{"formula": "Ag4SrP2", "sg": "R-3m", "xc": "GGA-PBEsol", "lowest q = 0 optical phonon frequency ν_opt (minus sign if imaginary) [cm^-1]": 53.04}
{"formula": "NaSe", "sg": "R3m", "xc": "PET-MAD-S 1.6 (machine-learned potential)", "volume per atom [Å³ per atom]": 25.6}
{"formula": "HgSr2I4", "sg": "R-3m", "xc": "LDA", "hole conductivity effective mass (directional harmonic mean) [mₑ]": 0.743}
{"formula": "YLu3Al4", "sg": "Im-3m", "xc": "GGA-PBEsol", "volume per atom [Å³ per atom]": 21.3}
{"formula": "BiMgRbBr6", "sg": "P312", "xc": "PET-OMat-S (machine-learned potential)", "remark": "without LO-TO splitting", "maximum zone-center phonon frequency (no LO-TO splitting) [cm^-1]": 225}
{"formula": "TiSe", "sg": "P6_3/mmc", "experiment": "volume 17.06 Å³/atom (diffraction)", "xc": "GGA-PBEsol", "volume per atom [Å³ per atom]": 16.5}
{"formula": "Ag3Na2KSbP", "sg": "R3m", "xc": "BEEF-vdW", "enthalpy of formation [eV atom⁻¹]": -0.30}
{"formula": "HfTiCu", "sg": "I4mm", "case": "+3% uniaxial strain along [100], other dimensions held", "xc": "r²SCAN", "theoretical E_gap [eV]": 0.00}
{"formula": "Pd2KP2", "sg": "I4/mmm", "xc": "rVV10", "enthalpy of formation [eV atom⁻¹]": -0.42}
{"formula": "Al3PtLa", "sg": "I4mm", "xc": "TPSS", "enthalpy of formation [eV atom⁻¹]": -0.81}
{"formula": "GaNaAs", "sg": "C2/m", "case": "[001]–[010] shear strain: +1.12%", "xc": "GGA-PBEsol", "remark": "doubtful: the gap is so narrow that the bands may be crossed or inverted", "theoretical direct band gap [eV]": 0.338}
{"formula": "GaRh2Hf", "sg": "I4/mmm", "xc": "PET-MAD-S 1.6 (machine-learned potential)", "Γ-point frequency of the computational cell's topmost phonon branch [cm^-1]": 199.0}
{"formula": "GaSn2CuO4", "sg": "C2/m", "case": "ε_[001] = +3%, uniaxial", "xc": "optB88-vdW", "strain energy E_s [meV per atom]": 5.714, "stress along the uniaxial loading direction (positive for tension) [GPa]": 4.046}
{"formula": "Mo4TiNb2", "sg": "R3m", "xc": "r²SCAN", "room-temperature resistivity [μΩ cm]": 15.4}
{"formula": "Sn5PbSe6", "sg": "C2/m", "xc": "SevenNet-l3i5 (machine-learned potential)", "remark": "without LO-TO splitting", "maximum zone-center phonon frequency (no LO-TO splitting) [cm^-1]": 143}
{"formula": "YSi2", "sg": "I4/mmm", "experiment": "YSi2 (P6/mmm): volume 17.53 Å³/atom (diffraction)", "xc": "GGA-PBEsol", "volume per atom [Å³ per atom]": 20.8}